Computed values

Compound; Space group; System; lab value; Functional; Result
Be2TeSe; I-42d; (103) surface; -; r2SCAN; surface energy 0.65 J/m²
VTi₄Ge₃(101̄0); No. 162; -; -; r2SCAN; surface energy 2.00 J/m²
ordered ZnSe₀.₈S₀.₂; No. 160; -; -; r²SCAN+rVV10; "binding energy of a hydrogen-like donor 24.4 meV; orbital radius of a hydrogen-like donor 32.1 Å; static permittivity that screens a point charge 9.2"
ordered GeTe₀.₂₅Se₀.₇₅; No. 160; -; -; HSE06; "calculated least direct gap 0.37 eV; calculated band gap with spin-orbit coupling 0.23 eV"
ZnIn2SnP4; I-42m; -; -; r2SCAN; net moment 0.00 μB per atom
BeO; Pm-3n; -; -; DD-RSH-CAM; calculated excess of the least direct gap over the band gap by DD-RSH-CAM 0.00 eV
FeCaF₅; No. 14; -; -; r²SCAN+U; "shear modulus 29 GPa; Young's modulus 74 GPa"
NaSbSe₂; No. 166; -; -; r2SCAN; net moment 0.00 μB per atom
raspite (WPbO₄); No. 14; -; optical gap = 3.75 eV (6 K, exciton band from reflectance with Kramers-Kronig analysis); HSE06; calculated least direct gap 3.95 eV
Ga₃La₅F; No. 130; no spin; -; r2SCAN; "density 6.19 g/cm³; cohesive energy 4.37 eV/atom; states at Fermi level 0.626 per eV per atom"
RhSbSe(201); No. 198; -; -; r2SCAN; surface energy 1.24 J/m²
V₃Ti; No. 129; -; -; r2SCAN; net moment 0.00 μB per atom
In₂IrSm; No. 63; -; -; r2SCAN; "shear modulus 34 GPa; Young's modulus 91 GPa"
MgAg₂GeS₄; No. 82; -; -; HSE06; volume 22.6 Å³ per atom
DyLiO₂; No. 14; -; -; r2SCAN; "density 6.47 g/cm³; energy above competing phases 13 meV/atom"
Zr₈C₄O₃; No. 12; -; -; PBEsol; net moment 0.00 μB per atom
Ag₃YTe₃; No. 148; -; -; r²SCAN+rVV10; energy of formation -0.64 eV per atom
ZnLiPS₄(301); No. 82; -; -; r²SCAN+rVV10; surface energy 0.45 J/m²
Zn₂SiS₄; No. 121; -; -; derived from HSE06, and from the study of self-trapping (r²SCAN, with the carrier's self-interaction removed), with any spin-orbit correction; calculated band gap, with any spin-orbit shift, less the depth of the self-trapped hole's level 3.34 eV
Ag₂Li₂Ge; No. 166; -; -; r2SCAN; volume 15.8 Å³ per atom
HfRuP; P-62m; no spin; -; r2SCAN; energy of formation -1.14 eV per atom
beta-GaSe; No. 194; interstitial P; -; the study of a defect in DD-RSH-CAM (with r²SCAN+rVV10's lattice and size correction); "defect's donor level by DD-RSH-CAM, below the conduction-band bottom 1.77 eV; defect's acceptor level by DD-RSH-CAM, above the valence-band top 0.89 eV; defect's deepest level by DD-RSH-CAM, from the nearer band edge 0.89 eV"
Hg₂Li₇; No. 164; -; -; r2SCAN; "density 4.77 g/cm³; energy above competing phases 5 meV/atom; cohesive energy 1.58 eV/atom; states at Fermi level 0.44 per eV per atom"
V5Se8; C2/m; -; -; r2SCAN; "largest atomic moment 1.89 μB; magnetisation 0.40 T; size of the spin polarisation at Fermi level 100 %; lead of parallel spins over the best other order 14 meV per magnetic atom"